Calculated properties

formula & symmetry & method & remark & result & observed \\
\hline
FeSb2O4 & P42/mbc & MS2 & - & spin magnetic moment μS on the iron atom 0.00 Bohr magnetons & ordered moment 3.8 μB (for Fe, 4.2 K, neutron powder diffraction) \\
B20 iron monogermanide & P213 & vdW-DF2 & - & spin magnetic moment μS on the iron atom 1.67 Bohr magnetons & ordered moment 1 μB (for Fe) \\
lawrencite (FeCl2) & R-3m & r2SCAN0 & - & spin magnetic moment μS on the iron atom 3.66 Bohr magnetons & ordered moment 4.4 μB (hexagonal, for Fe, neutron diffraction) \\
FeBr2 & P-3m1 & PBEsol & - & spin magnetic moment μS on the iron atom 3.37 Bohr magnetons & ordered moment 4.2 μB (for Fe, 4.2 K) \\
iron(II) orthogermanate (Fe2GeO4) & Fd-3m & AM05 & - & spin magnetic moment μS on the iron atom 3.39 Bohr magnetons & ordered moment 4.05 μB (for Fe, the largest amplitude of a modulated moment, at 1.8 K, by neutron diffraction, on a powder) \\
marcasite iron ditelluride & - & vdW-DF-cx & - & spin magnetic moment μS on the iron atom 0.00 Bohr magnetons & - \\
erbium ferrite orthoferrite & - & PBE+U & 4f moments left out & spin magnetic moment μS on the iron atom 3.83 Bohr magnetons & ordered moment 4.62 μB (orthorhombic perovskite, powder, for Fe, neutron diffraction) \\
filled skutterudite CaFe4Sb12 & - & AM05 & - & spin magnetic moment μS on the iron atom 0.50 Bohr magnetons & - \\
Fe2SiO4 & Pnma & rev-vdW-DF2 & - & spin magnetic moment μS on the iron atom 3.36 Bohr magnetons & ordered moment 4.27 μB (olivine, for Fe, 40 K, neutron powder diffraction) \\
holmium ferrite (HoFeO3) & Pnma & r2SCAN+D4 & 4f moments left out & spin magnetic moment μS on the iron atom 3.79 Bohr magnetons & ordered moment 4.6 μB (for Fe, neutron diffraction) \\
iron(II) metasilicate (FeSiO3) & Pbca & RPBE & - & spin magnetic moment μS on the iron atom 3.28 Bohr magnetons & - \\
ferric oxychloride (FeOCl) & Pmmn & PBE & - & spin magnetic moment μS on the iron atom 3.42 Bohr magnetons & - \\
FeAl2O4 & Fd-3m & B3LYP & - & spin magnetic moment μS on the iron atom 3.30 Bohr magnetons & - \\
Fe2Mo3O8 & P63mc & revPBE & - & spin magnetic moment μS on the iron atom 3.37 Bohr magnetons; spin magnetic moment μS on the molybdenum atom 0.07 Bohr magnetons & ordered moment 4.6 μB (for Fe, 4.2 K, neutron powder diffraction) \\
β-ferrous selenide & P4/nmm & BLYP & it relaxed far from the starting structure & spin magnetic moment μS on the iron atom 2.31 Bohr magnetons & - \\
L12 FePt3 & Pm-3m & BLYP & - & spin magnetic moment μS on the iron atom 3.31 Bohr magnetons; spin magnetic moment μS on the platinum atom 0.00 Bohr magnetons & ordered moment 3.3 μB (Cu3Au type, for Fe, atomically ordered, neutron diffraction) \\
Ca3Fe2Si3O12 & Ia-3d & r2SCAN0 & - & spin magnetic moment μS on the iron atom 4.17 Bohr magnetons & - \\
filled skutterudite LaFe4Sb12 & - & B3LYP & - & spin magnetic moment μS on the iron atom 2.08 Bohr magnetons & - \\
3R-copper(I) ferrite & - & RPBE & - & spin magnetic moment μS on the iron atom 3.68 Bohr magnetons & ordered moment 4.4 μB (delafosite, for Fe) \\
L10 iron platinum & - & vdW-DF-cx & - & spin magnetic moment μS on the iron atom 2.93 Bohr magnetons; spin magnetic moment μS on the platinum atom 0.00 Bohr magnetons & ordered moment 2.8 μB (for Fe, by neutron diffraction, on a bulk sample) \\
iron(II) chromite (FeCr2O4) & Fd-3m & revPBE+D3 & D3 may have made this false & spin magnetic moment μS on the iron atom 3.09 Bohr magnetons; spin magnetic moment μS on the chromium atom 2.34 Bohr magnetons & - \\
rutile-type ferrous fluoride & - & PBE+U & - & spin magnetic moment μS on the iron atom 3.43 Bohr magnetons & ordered moment 3.93 μB (rutile, single crystal, for Fe, high-energy nonresonant magnetic x-ray diffraction) \\
chalcopyrite copper iron disulfide & - & PBEsol & - & spin magnetic moment μS on the iron atom 2.66 Bohr magnetons & ordered moment 3.9 μB (chalcopyrite, for Fe) \\
spinel CdFe2O4 & Fd-3m & BLYP & - & spin magnetic moment μS on the iron atom 3.61 Bohr magnetons & - \\
orthorhombic iron disilicide & - & LAK & - & spin magnetic moment μS on the iron atom 0.00 Bohr magnetons & - \\
iron(II) pyroborate (Fe2B2O5) & P-1 & vdW-DF3-opt2 & - & spin magnetic moment μS on the iron atom 3.35 Bohr magnetons & - \\
orthoferrite SmFeO3 & Pnma & revTPSS & 4f moments left out & spin magnetic moment μS on the iron atom 3.62 Bohr magnetons & ordered moment 3.692 μB (single crystal, for Fe, single-crystal neutron diffraction at 300 K) \\
K2FeGe3Se8 & P21 & PBE & - & spin magnetic moment μS on the iron atom 3.12 Bohr magnetons & - \\
D03 Fe3Ga & Fm-3m & r2SCAN+D4 & - & spin magnetic moment μS on the iron atom 2.69 Bohr magnetons & ordered moment 2.18 μB (for Fe, 298 K, site D) \\